DFT results

## AuPdNiGa (Pmmm)
LDA results
average volume per atom: 14 Å^3/atom

## Hf₄MgC₂As (No. 187)
r2SCAN results
average volume per atom: 17 Å^3/atom

## Ca₂Hg₃Cu₂ (No. 12)
r2SCAN results
average volume per atom: 22 Å^3/atom

## C₃H₅N₉ (No. 2), under biaxial strain of +1% in the (001) plane
rVV10 results
average volume per atom: 10 Å^3/atom
expt.: unstrained C3H5N9 (P-1): volume = 9.92 Å³/atom (150 K, diffraction)

## Cr2AgCu (P4/mmm)
r2SCAN results
average volume per atom: 15 Å^3/atom

## Ca₂PdAu₃Ga₂ (No. 156)
MACE-MPA-0 (machine-learned potential) results
average volume per atom: 21 Å^3/atom

## hcp Hf
PET-OMat-S (machine-learned potential) results
average volume per atom: 22 Å^3/atom
expt.: volume = 22.38 Å³/atom (diffraction)

## Y₂Os₂CGe₂ (No. 12)
MACE-MPA-0 (machine-learned potential) results
average volume per atom: 18 Å^3/atom

## NpCu₄Al₈ (No. 139)
PBEsol results
average volume per atom: 15 Å^3/atom

## Cu₄ReTe₃Se (No. 8)
MACE-MPA-0 (machine-learned potential) results
average volume per atom: 23 Å^3/atom

## LaIr₂GaSi (No. 107)
PET-OMat-S (machine-learned potential) results
average volume per atom: 18 Å^3/atom

## K2TeBr4I2 (C2/m), -2% biaxial strain in the (010) plane
HSE06 results
average volume per atom: 38 Å^3/atom

## MnFeCo2Ni4 (Pmm2)
MEAM (force field) results
average volume per atom: 11 Å^3/atom

## MgScAl₆ (No. 123), under biaxial strain of -0.5% in the (001) plane
revTPSS results
average volume per atom: 17 Å^3/atom

## PdNi4Cu4In3 (P3m1), at 3 GPa
HSE06 results
average volume per atom: 13 Å^3/atom

## Sr2CoPt3Si4 (P-4m2)
WC results
average volume per atom: 18 Å^3/atom